DFT results

P<sub>2</sub>SBr<sub>2</sub> (P2/c, No. 13)
functional: r2SCAN+D4
net moment: 0.00 μB per atom

PbAlI<sub>5</sub> (P4/n, No. 85)
functional: r2SCAN+rVV10
energy of formation: -0.71 eV per atom

Ca<sub>3</sub>AgHg<sub>2</sub>Pb<sub>3</sub> (P-6m2, No. 187)
functional: r²SCAN
density: 8.41 g/cm³
cohesive energy: 2.55 eV/atom
states at Fermi level: 0.248 per eV per atom

Tl<sub>4</sub>Al<sub>3</sub>Ge<sub>3</sub>O<sub>12</sub>Cl (P3, No. 143)
functional: r²SCAN
theoretical least direct gap: 1.16 eV

LiI (P63mc)
functional: DD-RSH-CAM with spin-orbit coupling
theoretical band gap: 6.65 eV
measured: LiI (P63mc): optical gap 6.12 eV (film, exciton spectrum)

(HF)<sub>3</sub>(NF<sub>3</sub>) (R3, No. 146)
functional: BSE on r2SCAN
linear dichroism of the N K edge: 15.295 Mb
depth of the N K edge's first peak under the conduction band by the Bethe-Salpeter equation: 9.5 eV

K2Sn2O3 (R32)
functional: PBEsol
density: 4.10 g/cm³
measured: K2Sn2O3 (rhombohedral, R-3m): density 3.98 g/cm³

KScMo<sub>2</sub>O<sub>8</sub> (P-3m1, No. 164)
functional: DD-r2SCANH with spin-orbit coupling
theoretical band gap: 6.88 eV

KAuMoO4 (C2/c)
functional: r2SCAN+rVV10
static permittivity: 5.4

CsBiF<sub>4</sub> (R-3m, No. 166), temperature: 300
functional: PET-OMAD, anharmonic (SCPH) (on a structure that the potential relaxed and DFT didn't)
lowest static frequency in the superlattice at 300 K by SCPH in a learned potential: 10 cm⁻¹
static frequency of the softest mode that doubles the cell at 300 K by SCPH in a learned potential: 14 cm⁻¹
static frequency of the lowest optical mode at Γ, if it's polar, at 300 K by SCPH in a learned potential: 13 cm⁻¹
anharmonicity σ at 300 K by SCPH in a learned potential: 0.43
vibrational free energy at 300 K by SCPH in a learned potential: -32.6 meV per atom
temperature from which it is stable by SCPH in a learned potential: 0.0 K

Na<sub>2</sub>LiAlF<sub>6</sub> (Ibca, No. 73)
functional: r2SCAN+rVV10
energy of formation: -3.41 eV per atom

Rb<sub>2</sub>HgO<sub>2</sub> (R-3m, No. 166)
functional: r²SCAN
energy of formation: -1.07 eV per atom

LuTeI (P3m1, No. 156)
functional: r2SCAN, of the electrons alone, at long wavelengths
birefringence: 0.364
refractive index: 2.421

Y2Ga2AlSi (P-6m2)
functional: phonons alone in r2SCAN, at 300 K
mean free path of electrons at 300 K in r2SCAN: 9.5 nm

Os4GeSi3 (R3)
functional: r2SCAN, of the electrons alone, at long wavelengths
refractive index: 4.660
birefringence: 0.091

ordered SiI<sub>0.5</sub>Cl<sub>0.5</sub> (P3m1, No. 156)
functional: r2SCAN+rVV10
energy of formation: -0.49 eV per atom

cubic GaSb
functional: r2SCAN with spin-orbit coupling
split-off energy of the valence edge in r2SCAN: 0.703 eV
spin splitting at the valence edge in r2SCAN: 0.000 meV
spin splitting at the conduction edge in r2SCAN: 0.000 meV
Rashba coefficient of the conduction edge in r2SCAN: 0.00 eV Å
valley splitting of the valence edge in r2SCAN: 0.000 meV

WO3 (Ima2)
functional: HSE06
theoretical least direct gap: 3.00 eV
measured: WO3 (P21/c): smallest direct gap 3.5 eV (direct optical gap, photoelectrochemical)

Cs<sub>2</sub>Au<sub>2</sub>Cl<sub>5</sub> (I-42m, No. 121)
functional: rev-vdW-DF2
theoretical band gap: 0.00 eV

Pb<sub>3</sub>In<sub>2</sub>Se<sub>6</sub> (C2/m, No. 12)
functional: HSE06
theoretical least direct gap: 0.94 eV

ScCl3 (Immm)
functional: r²SCAN
density: 2.40 g/cm³
energy above competing phases: 48 meV/atom
measured: ScCl3 (rhombohedral, R-3): density 2.39 g/cm³ (298 K, X-ray density)

LuRh<sub>3</sub>B<sub>2</sub> (P6/mmm, No. 191)
functional: r2SCAN+rVV10
energy of formation: -0.76 eV per atom

NaAlI<sub>4</sub> (Pmn2<sub>1</sub>, No. 31)
functional: r2SCAN+rVV10
static permittivity: 5.5

NaLaCu<sub>2</sub>As<sub>2</sub> (Pnnm, No. 58)
functional: r²SCAN
shear modulus: 43 GPa
Young's modulus: 106 GPa